LaIn3 (Pm-3m): calculated and measured properties

Superconducting temperature: calculated: isotropic Eliashberg theory in PBEsol 0.6 K; r2SCAN, by Allen and Dynes formula 1.6 K; r2SCAN, by McMillan's formula 1.5 K; anisotropic Eliashberg theory in r2SCAN 1.5 K; isotropic Eliashberg theory in r2SCAN 1.4 K; r2SCAN meta-GGA 1.4 K; anisotropic Eliashberg theory in PBEsol 0.6 K | expt.: 0.71 K (L1_2); 0.7 K (L1_2)
Formation energy: calculated: DFT (PBE) -0.49 eV/atom; HSE06 hybrid DFT -0.58 eV/atom; vdW-DF3-opt2 -0.508 eV/atom; DFT-LDA -0.546 eV/atom; r2SCAN0 -0.672 eV/atom; AM05 -0.518 eV/atom; vdW-DF2 -0.393 eV/atom; DFT (PBEsol) -0.526 eV/atom; SevenNet-l3i5 (machine-learned potential) -0.509 eV/atom; PBE0 -0.601 eV/atom; SCAN -0.633 eV/atom; r2SCAN+rVV10 -0.599 eV/atom; r2SCAN meta-GGA -0.589 eV/atom; r2SCAN+D3 -0.6 eV/atom | expt.: -49.94 kcal/mol, or -0.5414 eV/atom (formation enthalpy, AuCu3 type, 298 K, DTA); -209 kJ/mol, or -0.542 eV/atom (formation enthalpy, AuCu3 type, 298 K, calorimetry)
Electron-phonon coupling: calculated: linear response in r2SCAN 0.58; r2SCAN meta-GGA 0.58; DFT (PBEsol) 0.475; linear response in PBEsol 0.48 | expt.: 0.44 (by McMillan's formula, from Tc and heat capacity)
Debye temperature: calculated: DFT (PBEsol) 231.2 K; rVV10 206 K; B3LYP 204 K; HSE06 hybrid DFT 223 K; r2SCAN meta-GGA 220 K; DFT (PBE) 213.9 K; revTPSS 233 K; PBE0 236 K; PET-OMat-S (machine-learned potential) 203.8 K; r2SCAN+D4 224 K; DFT-LDA 231 K; revPBE+D3 233 K; BEEF-vdW 207 K; PW91 202.8 K | expt.: 170 K (AuCu3 type, calorimetric, specific heat)
Lattice constant a: calculated: HSEsol 4.711 Å; HSE06 hybrid DFT 4.767 Å; r2SCAN meta-GGA 4.767 Å; optB86b-vdW 4.746 Å; revPBE+D3 4.707 Å; DFT (PBE) 4.796 Å; DFT-LDA 4.656 Å; vdW-DF2 4.979 Å; AM05 4.706 Å; PBE0 4.76 Å; B3LYP 4.86 Å; SCAN 4.753 Å; DFT (PBEsol) 4.704 Å; BEEF-vdW 4.831 Å | expt.: 4.732 Å; 4.739 Å
Band gap: calculated: r2SCAN+SOC 0.00 eV; DFT (PBE) 0.00 eV; DFT-LDA 0.00 eV; WC 0.00 eV; AM05 0.00 eV; vdW-DF-cx 0.00 eV; r2SCAN+D3(BJ) 0.00 eV; r2SCAN meta-GGA 0.00 eV; r2SCAN+rVV10 0.00 eV; vdW-DF-C09 0.00 eV; DFT (PBEsol) 0.00 eV; LDA+SOC 0.00 eV; MS2 0.00 eV; PBEsol+D3(BJ) 0.00 eV | expt.: 0 eV (AuCu3 type, a metal, no gap)